Computed values

compound  space group  system  theory  remark  result  measured
LiAg5In2Al4Se12  I-4  -  r2SCAN+D3(BJ)  -  E_f -0.74 eV per atom  -
β-V2N  P-31m  -  optB88-vdW  doubtful: it includes the strain energy of another functional's geometry  E_f -1.08 eV per atom  formation enthalpy = -264.5 kJ/mol (298 K)
TiSiO4  Cmmm  at 5 GPa  r²SCAN  -  longest center-to-vertex distance in the Si coordination polyhedron 1.800 Å; change in cell volume -1.788 %  -
RhNi3Al4  Im-3m  -  PET-OMat-S (machine-learned potential)  -  volume 12.5 Å3/atom  -
HfZr3Se6Te2  P3m1  -0.75% biaxial strain in the (0001) plane  r2SCAN+D3(BJ)  -  volume 26.5 Å3/atom  -
InGa2P3  P3m1  -0.8% biaxial strain in the (0001) plane  GGA-PBEsol  -  E(ε) − E(0) 1.705 meV per atom; ⟨σ∥⟩ (tension positive) -1.372 GPa  -
Li2CrOF5  Cm  -  TM  doubtful: it includes the strain energy of another functional's geometry  E_f -2.56 eV per atom  -
CoPdAgIn  Pmmm  +1.5% shear strain between [001] and [010]  GGA-PBEsol  doubtful: it relaxed to a cell whose proportions differ from the given one's by over 8%; without LO-TO splitting  highest optical phonon frequency at Γ 212 cm⁻¹  -
Cs4Ca4SbPAs2  I4mm  -  GGA-PBEsol  -  transverse elastic wave velocity in the polycrystal 1.662 km/s; Debye temperature (elastic) 165.8 K  -
RbCdIrI3BrCl2  P1  -  PET-MAD-S 1.6 (machine-learned potential)  -  bulk modulus B 15 GPa  -
YPt3B  P4mm  -  PET-OMAD-S (machine-learned potential)  -  bulk modulus B 190 GPa  bulk modulus = 185 GPa (synchrotron powder XRD in a diamond anvil cell with He)
GaIn4P2As3  I-4m2  -  r²SCAN  without LO-TO splitting  highest optical phonon frequency at Γ 325 cm⁻¹  -